DFT results

compound & symmetry & case & functional & remark & atomic volume [Å^3/atom] & observed \\
\hline
Cu₄RbFr₃ & Pmmm & (001)-plane biaxial strain: +1% & GGA-PBEsol & - & 36 & - \\
Sn₄MgTe₅ & I4/m & - & HSE06 & - & 31 & - \\
Cr₂BaO₄ & Imma & - & GGA-PBEsol & not the ground state & 13 & Cr2BaO4 (Pmmn): volume = 13.37 Å³/atom (diffraction) \\
HgAgSI & Pmma & (001)-plane biaxial strain: +1.6% & PET-OMat-S (machine-learned potential) & - & 31 & unstrained HgAgSI (Pmma): volume = 29.06 Å³/atom (diffraction) \\
C2N4O4S3 & C2/c & - & r²SCAN+D3(BJ) & - & 15 & volume = 15.61 Å³/atom (293 K, diffraction) \\
anatase-type SnO₂ & - & - & SevenNet-0 (machine-learned potential) & - & 14 & SnO2 (P42/mnm): volume = 11.91 Å³/atom (diffraction) \\
Au2InSn4 & R-3m & - & PET-OMAD-S (machine-learned potential) & - & 25 & - \\
Ti3Ga7 & C2/m & - & GGA-PBEsol & - & 15 & - \\
V3HfSSe7 & Cm & - & rVV10 & - & 22 & - \\
NbIrCoAl & P42/mmc & - & PET-OMat-S (machine-learned potential) & - & 15 & - \\
InGeTe2 & R-3m & - & r²SCAN & - & 28 & - \\
CuAu-ordered InCuSe₂ & - & - & r²SCAN & - & 25 & InCuSe2 (I-42d): volume = 24.30 Å³/atom (293 K, diffraction) \\
TaFePb₂O₆ & Pmm2 & - & r²SCAN & not the ground state & 13 & - \\
MoV₂O₈ & P1 & ordered variant in Cm & MACE-MPA-0 (machine-learned potential) & - & 14 & MoV2O8 (Cmm2): volume = 13.18 Å³/atom (diffraction) \\
PdPtFe₄ & F4̄3m & - & MACE-MPA-0 (machine-learned potential) & - & 13 & - \\
Ce2NOCl & P3m1 & - & GGA-PBEsol & - & 19 & - \\
CrSnO2 & P63/mmc & spins parallel & LDA & - & 13 & - \\
SnSi4 & I-4m2 & +2% biaxial strain in the (001) plane & GFN1-xTB (tight binding) & - & 24 & - \\
YMg₄La₃ & P4/mmm & - & SevenNet-l3i5 (machine-learned potential) & - & 30 & - \\
WPt5 & P4/mmm & at 15 GPa & r²SCAN & - & 15 & - \\
TiPbGeO₅ & C2/c & - & HSE06 & - & 13 & - \\
Li2PtAl & F-43m & - & GGA-PBEsol & - & 13 & volume = 13.47 Å³/atom (diffraction) \\
VBaAsO₆ & P312 & - & GGA-PBEsol & - & 14 & - \\
Nb₂Ta₂C₃ & C2/m & - & PET-MAD-S 1.6 (machine-learned potential) & - & 13 & - \\